Computed values

compound & space group & case & theory & remark & calculated band gap [eV] & experiment \\
\hline
orthorhombic SnGe$_2$SiO$_8$ & Cmm2, orthorhombic & - & HSE06@PBE & - & 3.65 & - \\
2H-ZnS & - & (0001) biaxial strain, ε$_∥$ = +2%, ε$_⊥$ = 0 & HSE06@PBE & - & 3.03 & unstrained ZnS (2H, P63mc): band gap 3.91 eV (2 K, gap at Gamma) \\
orthorhombic BaTiO$_3$ & - & (010) biaxial strain, ε$_∥$ = +2%, ε$_⊥$ = 0 & DFT-r2SCAN & - & 2.75 & BaTiO3 (P4mm): band gap 3.3 eV (n-type) \\
CaCNAs & R3m & - & vdW-DF-cx & - & 1.23 & - \\
α-Ga2O3 & R-3c & -1.5% uniaxial strain along [1-100] & HSE06@PBE & - & 4.44 & unstrained Ga2O3 (α, corundum, R-3c): band gap 5.1 eV \\
monoclinic Co$_2$AgAl$_3$ & Cm, monoclinic & - & SCAN & - & 0.00 & - \\
cubic perovskite SrZrO$_3$ & - & - & WC & - & 3.27 & - \\
BaSnO$_2$ & - & 2D form & DFT-HSE06 & - & 1.66 & - \\
monoclinic YSc$_4$AlN$_6$ & Cm, monoclinic & - & HSE03 & - & 0.96 & - \\
orthorhombic ZrTi$_3$Si$_2$Ge$_2$ & Pmm2, orthorhombic & under 16 GPa & DFT (LDA) & - & 0.00 & - \\
orthorhombic ordered Hf$_{0.2}$Ti$_{0.8}$N & Immm, orthorhombic & under 8 GPa & optB88-vdW & - & 0.00 & - \\
pyrargyrite Ag$_3$SbS$_3$ & R3c, rhombohedral & -2.4% (0001) biaxial strain & HSE06@PBE & - & 0.88 & unstrained Ag3SbS3 (R3c): band gap 1.9 eV (approximate) \\
Na3As & P63/mmc & on the lattice of Na3Sb & WC & - & 0.00 & - \\
cubic CsLaTiNbO$_6$ & F$\bar{4}$3m, cubic & - & DFT-PBE & - & 0.00 & - \\
orthorhombic Ge$_3$HfO$_8$ & Immm, orthorhombic & - & LDA (VWN) & - & 1.56 & - \\
chalcopyrite MgSiAs2 & I-42d & - & HSE06@PBE & - & 1.84 & band gap 1.83 eV \\
orthorhombic ScPb$_2$TaO$_6$ & Amm2, orthorhombic & (001) biaxial strain, ε$_∥$ = +2%, ε$_⊥$ = 0 & DFT-PBE & - & 2.90 & - \\
NiPS3 & C2/m & +1.8% shear strain between [010] and [001] & optB88-vdW & - & 0.44 & unstrained NiPS3 (monoclinic, C2/m): band gap 1.6 eV (approximate) \\
CaAl2SnO6 & R32 & at 5 GPa & vdW-DF-cx & - & 1.21 & - \\
monoclinic Li$_2$VO$_3$ & Cc, monoclinic & non-spin-polarized & revPBE & - & 0.00 & - \\
AlTaO4 & P-4m2 & - & GW (G0W0 from PBE) & - & 4.54 & - \\
Nb$_3$SnSe$_2$S$_6$ & - & 2D form & GFN1-xTB (tight binding) & - & 0.00 & - \\
hexagonal ZrFe$_6$Si$_6$ & P6/mmm, hexagonal & - & PW91 & not the ground state & 0.00 & - \\
monoclinic Mg$_6$CoNi$_2$ & P2, monoclinic & +1% (001) biaxial strain & DFT-PBEsol & - & 0.00 & - \\